| Crystal | Symmetry | System | lab value | Method | Remark | Result |
|---|---|---|---|---|---|---|
| LaAlSi₂ | P-3m1 | - | volume 21.80 Å³/atom (diffraction) | r²SCAN | - | V/N 21.7 Å^3/atom |
| Ti₂Ta₂CoAl₇ | Imm2 | neutral titanium vacancy (V_Ti) (site 1 of 2), 24-atom supercell | - | r²SCAN | - | electronic density of states near the Fermi level (within about 0.4 eV) 0.449 states/eV per atom; degree of spin polarisation around EF -6.45 %; total spin moment per cell 2.881 μ_B; maximum local spin moment 1.557 μ_B |
| PtSSe | R-3m | free-standing 2D crystal, 1-layer slab | - | r2SCAN+D3(BJ) | doubtful | conduction band minimum below the vacuum level 4.11 eV |
| Sr₂SbAsO₆ | C2/m | - | - | SevenNet-l3i5 (machine-learned potential) | - | compression modulus 132 GPa |
| PbSe₂ | I4/mcm | substitutional sodium impurity at the lead site (Na_Pb), 1 out of 8 | - | HSE06 | - | theoretical widest DOS gap near the Fermi level EF 0.366 eV; theoretical ε(lowest unoccupied) − ε(highest occupied) 0.000 eV |
| Ir4Rh4Ni | I4/mmm | - | - | PBEsol | - | compression modulus 330 GPa |
| Y₄Al₂O | I4/mmm | - | - | SOGGA | doubtful: it includes the strain energy of another functional's geometry | formation enthalpy -1.02 eV atom⁻¹ |
| Heusler Rh₂NiSn | - | (110) surface plane, 6.5 Å thin film | - | PBEsol | - | vacuum work function 4.75 eV |
| IrPTe | Pca2₁ | substitutional selenium impurity at the phosphorus site (Se_P), 1 out of 8 | - | MS1 | doubtful: it includes the strain energy of another functional's geometry | ΔE_sub 1.19 eV |
| VIr₈Ni₂ | P-1 | substitutional palladium impurity at the iridium site (Pd_Ir) (site 4 of 4), 1 out of 24 | - | r²SCAN | - | electronic density of states near the Fermi level (within about 0.4 eV) 0.952 states/eV per atom |
| BaSrZn₂Sn₂ | P-3m1 | - | - | PBEsol | without LO-TO splitting | highest phonon wavenumber at q = 0 (without LO–TO splitting) 185 1/cm |
| Co₂HfSi₂ | I4/mmm | substitutional zirconium impurity at the hafnium site (Zr_Hf), 1 out of 5 | - | PBEsol | - | ΔE_sub -0.29 eV |
| YScIr | P-62m | - | - | MACE-MPA-0 (machine-learned potential) | - | c44 42.51 GPa; νH 0.365; vL (polycrystal) 3.977 km s⁻¹; polycrystalline transverse sound velocity 1.835 km s⁻¹; θD from elastic constants 219.7 K |
| Al₂AsSb | Cm | substitutional selenium impurity at the antimony site (Se_Sb) (site 1 of 3), 1 out of 8 | - | TM | doubtful: it includes the strain energy of another functional's geometry | ΔE_sub -1.23 eV |
| YInSe₂ | R3m | (11-20) surface plane, 4.0 Å thin film | - | r2SCAN+SOC | - | E_vac − E_VBM 5.53 eV |
| MgCd2Hg4Te7 | P1 | In substituting for Cd (site 2 of 2), 1 in 4 | - | PBEsol | doubtful | ΔE_sub 0.57 eV |
| Cu₄Bi₄Hf₂O₈SeS₃ | Amm2 | - | - | SevenNet-l3i5 (machine-learned potential) | - | V/N 14.8 Å^3/atom |
| NiBi₂F₈ | C2/m | free-standing 2D crystal, 1-layer slab | - | HISS | not the ground state | theoretical band gap Eg 6.21 eV |
| Au | Fm-3m | Ge substituting for Au, 1 in 27 | - | PBEsol | doubtful | electronic density of states near the Fermi level (within about 0.4 eV) 0.279 states/eV per atom |
| Cu₆HfZr₂As₆ | P-31m | - | - | SG4 | - | electronic density of states near the Fermi level (within about 0.4 eV) 0.215 states/eV per atom |
| MgCd5HgTe7 | P1 | Bi substituting for Te (site 5 of 7), 1 in 14 | - | PBEsol | - | ΔE_sub 1.80 eV |
| VPd5Au2 | I4/mmm | (100) surface, 3.9 Å film | - | PET-OMat-S (machine-learned potential) | - | γ_surf 1.37 J/m2 |
| RuAl₂ | I4/mmm | substitutional palladium impurity at the aluminum site (Pd_Al), 1 out of 18 | - | mBJ | - | theoretical ε(lowest unoccupied) − ε(highest occupied) 0.000 eV |
| Zr₃SnO₈ | P-43m | - | - | r²SCAN | - | V/N 11.3 Å^3/atom |